First-principles data

Compound	Space group	Theory	Theoretical electronic band gap [eV]	expt.
ordered Hf2Ga0.5Al0.5C	#187	LDA	0.00	-
Ga2ZnGeN4	#31	DD-r2SCANH with spin-orbit coupling	3.64	Ga2ZnGeN4 (alloy, P63mc): band gap = 3.02 eV
RbC4O3N2H4I	#14	HSE06	3.99	-
ScAlCO	R-3m	r²SCAN	0.62	-